First-principles data

PBE predicts that a (110)-oriented surface of chalcopyrite cadmium germanium arsenide (12.6 Å film) has an electron affinity (EA) of 4.31 eV.
r²SCAN gives a neutral N vacancy (next to 2 Al, 3 In and 1 Sc) in Sc2In3AlN6 [Pm] (24-atom cell) a mean outward relaxation of the nearest neighbours around the defect of 0.027 Å and a largest atomic shift in the host crystal of 0.195 Å.
PET-OMat-S (machine-learned potential) predicts that ZrHfCo₄Si₄ [C2/m] (remark: without LO-TO splitting) has a highest Γ-point phonon frequency of 498 1/cm.
PET-OMat-S (machine-learned potential) predicts that a sheet of TaHfS₂TeSe has a mixing energy relative to isostructural HfTaS₂Se₂ and HfTaS₂Te₂ sheets of 1.952 meV/atom.
PBE predicts that Ga substituting for Zn (site 1 of 3) in MgZn3O4 [P3m1] (1 in 12) has a substitutional energy of -0.13 eV.
PBE+D3 predicts that chalcopyrite MgSnAs2 [I-42d] (remark: doubtful: it includes the strain energy of another functional's geometry) has a formation energy of -0.34 eV/atom.
PBEsol gives rock-salt PbSe [Fm-3m] an a-axis lattice constant of 6.102 Å, a crystallographic density Dx of 8.367 g/cc, an average nearest-neighbor distance of 3.051 Å and an average nearest-neighbor distance around Pb (CN = 6) of 3.051 Å. As measured, it has a = 6.147 Å (300 K) and a density of 8.3 g/cm³.
PBEsol predicts that Cd2Hg8S8TeSe [Pm] has an average nearest-neighbor distance around Hg (CN = 4) of 2.597 Å.
r²SCAN gives Al₇Cu [C2/m] an average DOS within approximately ±0.4 eV of the Fermi level of 0.345 states/eV per atom.
PBEsol gives a (101̄0)-oriented surface of hcp hafnium [P6₃/mmc] (13.7 Å film) an average DOS within approximately ±0.2 eV of the Fermi level of 1.167 states/eV per atom.
LDA (VWN) gives a (111) film of Ni3Fe (about 10 Å thick, with Co for the outermost Ni) a theoretical bandgap energy of 0.00 eV.
PBEsol gives cubic Laves phase Ni₂Zr an average DOS within approximately ±0.4 eV of the Fermi level of 1.052 states/eV per atom.
revPBE predicts that a (100)-oriented surface of B31 nickel monosilicide (7.8 Å film) has an average DOS within approximately ±0.2 eV of the Fermi level of 0.558 states/eV per atom.
GFN1-xTB (tight binding) predicts that a sheet of MoNbSe₄ has an average DOS within approximately ±0.4 eV of the Fermi level of 0.591 states/eV per atom.
RPBE gives the (11-20) surface of CoCu [P-6m2] (7.4 Å film) a total magnetic moment per atom of 0.82 μB per atom.
PBEsol predicts that a (100)-oriented surface of AlGa₂AsSb₂ [I4̄m2] (5.3 Å film) has a surface energy σ of 0.28 J m-2.
r²SCAN predicts that the (100) surface of SrCu2Sb2 [P4/nmm] (9.0 Å film) has an average DOS within approximately ±0.2 eV of the Fermi level of 0.418 states/eV per atom.
PBEsol predicts that Ca at the Mg position in cadmium dolomite (CdMgC₂O₆) (1 in 4) has a theoretical largest energy gap near the Fermi level of 3.502 eV and a theoretical HOMO-LUMO gap of 3.502 eV.
LDA gives a (110)-oriented surface of Na₄H₃F [P4/mmm] (12.0 Å film) an E_vac − E_VBM of 4.61 eV.
LDA gives zinc-blende silicon carbide an atomic volume of 10.1 A^3/atom. In the lab, SiC (F-43m) shows a volume of 10.35 Å³/atom (diffraction).
PBE gives Cd at the In position in Al₂InP₃ [Cm] (1 in 6) an a-axis lattice constant of 6.899 Å, a cell parameter along the b axis of 11.96 Å, a c of 6.540 Å, an average of the 4 shortest interatomic distances from the doping site of 2.579 Å and a ΔV_atom/V_atom of -0.091 %.
PBEsol predicts that MnP-type WP [Pnma] has a formation energy of -0.47 eV/atom.
r2SCAN+rVV10 gives a (001)-oriented surface of galena (lead sulfide) [Fm3̄m] (18.1 Å film) a surface energy σ of 0.34 J m-2.
PBE gives B₄PN₃ [P4̄3m] a formation energy of -0.53 eV/atom.